Simulation summary

## cinnabar-type mercury selenide (P3221), ε_biax = +1% in the (0001) plane
PBE+D3(BJ) results
atomic volume: 26.2 Å^3/atom
measured: unstrained HgSe (F-43m): volume 28.07 Å³/atom (diffraction)

## ZnCdTe2 (R3m)
PET-OMAD-S (machine-learned potential) results
atomic volume: 31.1 Å^3/atom

## Sc3LuLa4O12 (P-1)
r2SCAN meta-GGA results
atomic volume: 13.7 Å^3/atom

## GeSi5N8 (I-4), at 12 GPa
MACE-MPA-0 (machine-learned potential) results
atomic volume: 9.6 Å^3/atom

## TiScN2 (Pmmn)
PET-MAD-S 1.6 (machine-learned potential) results
atomic volume: 10.4 Å^3/atom

## SnWS4 (P-3m1)
rev-vdW-DF2 results
atomic volume: 20.3 Å^3/atom

## face-centered cubic palladium
SCAN results
atomic volume: 14.8 Å^3/atom
measured: volume 14.75 Å³/atom (diffraction)

## Sc5GaN6 (Cm)
PET-MAD-S 1.6 (machine-learned potential) results
atomic volume: 13.0 Å^3/atom

## Ga2PAs (P3m1)
CHGNet 0.3.0 (machine-learned potential) results
atomic volume: 22.1 Å^3/atom

## Cd4CaBaSb4 (P2/m), uniaxial strain ∥ [010]: +3%
DFT (PBE) results
atomic volume: 31.9 Å^3/atom

## Ti2PbSrO6 (P4mm)
DFT (PBEsol) results
atomic volume: 12.1 Å^3/atom

## rubidium hexafluorohafnate (Rb2HfF6) (P-3m1)
DFT (PBE) results
atomic volume: 18.4 Å^3/atom
measured: volume 17.43 Å³/atom (diffraction)